Simulation summary

Formula, Symmetry, Case, Functional, Remark, Result, experiment
rhombohedral BiTlSe2, "R-3m, no. 166", -, DFT (PBEsol), -, "crystallographic density Dx 8.240 g cm⁻³; mean NN distance 3.011 Å; unit-cell edge length a 4.239 Å; lattice constant c 22.19 Å; ⟨dNN⟩ (Bi site, 6-fold coordination) 2.950 Å", "a = 4.24, c = 22.33 Å (rhombohedral)"
tetragonal HfTi3N4, "P4/mmm, no. 123", -, optB88-vdW, doubtful: it includes the strain energy of another functional's geometry, E_form -1.9 eV/atom, -
hexagonal TaPbS2, "P63/mmc, no. 194", -, DFT (PBE), -, "crystallographic density Dx 8.415 g cm⁻³; mean NN distance 2.608 Å; unit-cell edge length a 3.380 Å; lattice constant c 18.05 Å; ⟨dNN⟩ (Pb site, 2-fold coordination) 2.968 Å", a = 3.32 Å (hexagonal)
tetragonal Nb4WSi, "P4/mcc, no. 124", in the unit cell of Nb4FeSi, r2SCAN meta-GGA, -, density of states within about 0.4 eV of the Fermi energy 0.890 states/eV per atom, -
tetragonal Hf2Si3N5, "I4/mmm, no. 139", -, DFT (PBE), -, density of states within about 0.2 eV of the Fermi energy 0.218 states/eV per atom, -
rhombohedral YAlO3, "R-3c, no. 167", uniaxial [0001] strain of +1.5%, DFT (PBEsol), -, computed direct band gap 5.123 eV, -
orthorhombic InAs, "Immm, no. 71", -, DFT (PBE), -, density of states within about 0.4 eV of the Fermi energy 0.540 states/eV per atom, -
Ti3Co3GeSi2, P-62m, +1.6% biaxial strain in the (0001) plane, optB86b-vdW, -, density of states within about 0.2 eV of the Fermi energy 0.881 states/eV per atom, -
Ta2NbVC2, P3m1, -, DFT (PBE), -, E_form -0.6 eV/atom, -
Mn3Al, I4/mmm, +1% biaxial strain in the (001) plane, optB86b-vdW, -, computed E_gap 0.0 eV, -
hexagonal PbZnTe2, "P-6m2, no. 187", -, PBE+D3(BJ)+U, -, hole eff. mass (directional harmonic avg.) 0.443 mₑ, -
orthorhombic HfVO4, "Cmmm, no. 65", uniaxial [100] strain of +0.8%, DFT (PBE), -, magnetic moment per atom 0.2 μB per atom, -
rhombohedral TaSi4C5, "R3m, no. 160", -, GFN1-xTB (tight binding), -, density of states within about 0.2 eV of the Fermi energy 0.320 states/eV per atom; VRH shear modulus G 96.51 GPa; VRH Young's modulus 246.5 GPa; C11 339.9 GPa; C12 121.4 GPa; C13 88.85 GPa, -
orthorhombic HfPtSi, "Pnma, no. 62", +1.2% equibiaxial strain in (001), DFT (PBEsol), -, unit-cell edge length a 6.603 Å; b 3.911 Å; lattice constant c 7.431 Å; crystallographic density Dx 13.90 g cm⁻³; mean NN distance 2.547 Å; minimum first-shell coordination distance d_min of Hf 2.725 Å, "HfPtSi (Pnma): a = 6.549, b = 3.883, c = 7.506 Å (powder XRD, on the paper's own axes)"
cubic diamond (C), -, -, GW (G0W0 from PBE), -, computed E_gap 5.6 eV, "band gap 5.48 eV (diamond, CVD)"
Cs3Sb, P63/mmc, -, WC, doubtful, density of states within about 0.2 eV of the Fermi energy 0.080 states/eV per atom, -